Calculated properties

Formula  Symmetry  Case  Method  Remark  Result  experiment
Lu2CdS4  Fd-3m  -  PBEsol+D3(BJ)  -  formation energy -1.8 eV per atom  -
A-type lutetium sesquioxide  P-3m1, trigonal  -  GGA-PBEsol  -  density 10.57 g/cm³; lattice constant a 3.555 Å  Lu2O3 (Ia-3): density 9.4 g/cm³ (powder)
YMn6Sn6  P6/mmm  -1.2% uniaxial strain along [0001]  PW91  -  net magnetic moment 1.0 μB per atom  -
Al3As2Sb  Imm2, orthorhombic  -1% uniaxial strain along [010]  GGA-PBEsol  -  energy relative to the unstrained cell 0.766 meV/atom; uniaxial stress, positive in tension -0.962 GPa  -
W2MoSi6  C2/m, monoclinic  +1.5% biaxial strain in the (001) plane  LAK  -  density of states within about 0.2 eV of the Fermi level 0.066 states/eV per atom  -
Ta2MoN3  P-6m2, hexagonal  -  GGA-PBEsol  -  bulk modulus 365 GPa  -
rubidium hydride  Fm-3m, cubic  on the lattice of CsH  GW (G₀W₀@PBE)  -  computed band gap 5.3 eV  unstrained RbH (Fm-3m): optical gap 4.91 eV (at an unstated temperature, by optical transmission)
GeZrO3  Pm-3m  -  GGA-PBEsol  -  bulk modulus 171 GPa  -
CsCNS  Pnma, orthorhombic  -  GGA-PBEsol  -  volume 26 Å³ per atom  volume 26.31 Å³/atom (diffraction)
W2SSe3  C2/m  +3% biaxial strain in the (100) plane  PBE+D3(BJ)  -  computed band gap 0.7 eV  -
potassium trifluorochromate(II)  C2/m, monoclinic  -0.8% biaxial strain in the (001) plane  PET-OMat-S (machine-learned potential)  -  volume 15 Å³ per atom  unstrained KCrF3 (C2/m): volume 14.55 Å³/atom (diffraction)
tritungsten carbide  Pnma, orthorhombic  -2.4% biaxial strain in the (010) plane  rev-vdW-DF2  -  density of states within about 0.4 eV of the Fermi level 0.478 states/eV per atom  -
Sn5S3Se7  P3m1  -1.5% biaxial strain in the (0001) plane  r2SCAN+D3(BJ)  -  lattice constant a 3.720 Å; lattice constant c 31.05 Å; density 5.545 g/cm³; mean distance to the nearest neighbour 2.645 Å; shortest distance from S to its first shell of neighbours 2.589 Å; longest distance from S to its first shell of neighbours 2.591 Å  -
Zr5HfCN5  P3m1, trigonal  +3% uniaxial strain along [1-100]  GGA-PBEsol  -  mean transverse strain -0.741 %  -
titanium monosilicide  Cmmm, orthorhombic  +2.4% biaxial strain in the (100) plane  r²SCAN  -  density of states within about 0.2 eV of the Fermi level 0.533 states/eV per atom  -
IrSn2  Fm-3m  at 2 GPa  SCAN  -  density of states within about 0.2 eV of the Fermi level 0.367 states/eV per atom; mean Fermi velocity 8.536 10⁵ m/s  -
CrF3  R-3c  +1.2% biaxial strain in the (0001) plane  GGA-PBEsol  -  net magnetic moment 0.8 μB per atom  -
FePtPdNi  Pmmm  +2% uniaxial strain along [010]  MACE-MPA-0 (machine-learned potential)  -  energy relative to the unstrained cell 2.793 meV/atom; uniaxial stress, positive in tension 3.344 GPa  -
Gd2Ru2Al  Cmce, orthorhombic  -  PBE+U  -  formation energy -0.4 eV per atom  -
cubic barium zirconium oxide  -  -0.8% uniaxial strain along [110]  GGA-PBEsol  -  mean electronic relative permittivity 4.944  unstrained BaZrO3 (Pm-3m): electronic permittivity 4
HfNbTi2O8  Cm, monoclinic  -  GGA-PBE  doubtful  density of states within about 0.4 eV of the Fermi level 0.345 states/eV per atom  -
wurtzite SiGe  P6_3mc, hexagonal  +3.6% biaxial strain in the (0001) plane, other dimensions held  GGA-PBEsol  without LO-TO splitting  highest zone-center phonon frequency 380 cm⁻¹  Si0.5Ge0.5 (diamond-type random alloy, Fd-3m): highest zone-centre phonon 490 cm⁻¹ (film, 300 K, Raman scattering)
Si4GeC3  Cm, monoclinic  +1.5% uniaxial strain along [010], other dimensions held  GGA-PBE  -  density of states within about 0.2 eV of the Fermi level 0.114 states/eV per atom; uniaxial stress, positive in tension 3.159 GPa  -
IrAg  P-6m2, hexagonal  -  RPBE  -  volume 16 Å³ per atom  -
CaCr2P2O10  Fddd  -  PBE+U  -  net magnetic moment 0.3 μB per atom  -
alpha-gallium sesquioxide  R-3c, rhombohedral  -  PET-MAD-S 1.6 (machine-learned potential)  -  volume 10 Å³ per atom  Ga2O3 (C2/m): volume 10.44 Å³/atom (273 K, diffraction)
TiMoRh3Co3  P-4m2, tetragonal  -  GGA-PBE  -  density of states within about 0.2 eV of the Fermi level 0.748 states/eV per atom  -
alpha-GeSe  Pnma  +1% biaxial strain in the (100) plane  rVV10  without LO-TO splitting  highest zone-center phonon frequency 211 cm⁻¹  unstrained GeSe (gamma, hexagonal layered, P63mc): highest zone-centre phonon 269 cm⁻¹ (Raman spectroscopy)
Ti4CoNi3Si4  Pm, monoclinic  -  r²SCAN  -  formation energy -0.8 eV per atom  -
GaBNP  P3m1  -  PBE+D4  -  lowest optical phonon at the zone centre (negative if imaginary) 179.4 cm⁻¹  -
Ga3AlN4  P3m1, trigonal  +0.5% biaxial strain in the (10-10) plane  GGA-PBEsol  -  lattice constant c 10.33 Å; density 5.403 g/cm³; mean distance to the nearest neighbour 1.928 Å; shortest distance from Al to its first shell of neighbours 1.902 Å; longest distance from Al to its first shell of neighbours 1.920 Å; strain normal to the (10-10) plane -0.317 %  -
YInSiGeO7  P1, triclinic  -  MACE-MPA-0 (machine-learned potential)  -  lowest optical phonon at the zone centre (negative if imaginary) 99.72 cm⁻¹  -